Calculated properties

In experiments on CuNaSe (P4/nmm), the volume is 19.11 Å³/atom (diffraction).
Task: estimate the GGA-PBEsol result for CuNaSe (P6₃/mmc).
Answer: atomic volume 19.8 Å³ per atom

Q: What does vdW-DF2 give for ScIr2Co (P4/mmm)?
A: The atomic volume is 15.6 Å³ per atom.

Q: What does GGA-PBEsol give for CaRhAs (P213) (at 4 GPa)?
A: The atomic volume is 20.3 Å³ per atom.

Q: What does GGA-PBEsol give for CrB-type yttrium monosilicide?
A: The atomic volume is 21.1 Å³ per atom.

When C14H8S6 (P21/c) at ambient pressure is measured, the volume is 13.42 Å³/atom (298 K, diffraction).
Q: What does r²SCAN+D3(BJ) give for C₁₄H₈S₆ (P2₁/c) (P = 1 GPa)?
A: The atomic volume is 12.0 Å³ per atom.

Task: estimate the GGA-PBEsol result for ordered Hg₀.₄Cd₀.₆S₀.₆Te₀.₄ (R3m).
Answer: atomic volume 28.5 Å³ per atom

Task: estimate the PET-OMat-S (machine-learned potential) result for MoTa₄ (R3̄m).
Answer: atomic volume 17.7 Å³ per atom

Q: What does GGA-PBEsol give for ordered Ba₀.₅Sr₀.₅Ni₃ (R3̄m) (P = 4 GPa)?
A: The atomic volume is 17.3 Å³ per atom.

Q: What does PET-OMat-S (machine-learned potential) give for Cd2FeHgTe4 (Pmm2) (+0.75% uniaxial strain along [010])?
A: The atomic volume is 34.5 Å³ per atom.

Q: What does N12 give for Au₃Ag₂MgBa (C2)?
A: The atomic volume is 21.1 Å³ per atom.

Q: What does r²SCAN give for NbPbO₃ (Pm3̄m)?
A: The atomic volume is 13.4 Å³ per atom.

Q: What does r²SCAN give for K2TiN2 (P-3m1) (+1.2% biaxial strain in the (0001) plane)?
A: The atomic volume is 18.9 Å³ per atom.